DFT results

formula	space group	case	theory	remark	result	measured
Cd₂SeTe	#187	at a pressure of 6 GPa	PET-MAD-S 1.6 (machine-learned potential)	-	cell volume per atom 24 A^3/atom	-
HfNb₂TiC₄	#12	-	PBEsol	-	density of states N(E) averaged over approximately E_F ± 0.2 eV 0.316 states/eV per atom	-
Sr₂SbVO₆	#6	[100] axis strained uniaxially by -2%	PBE	doubtful: the k-mesh, or the interpolation on it, may be too coarse	net magnetic moment μ 0.1 μB per atom	-
CdF2	P42/mnm	-	PBE	-	cell volume per atom 16 A^3/atom	CdF2 (Fm-3m): volume 13.03 Å³/atom (diffraction)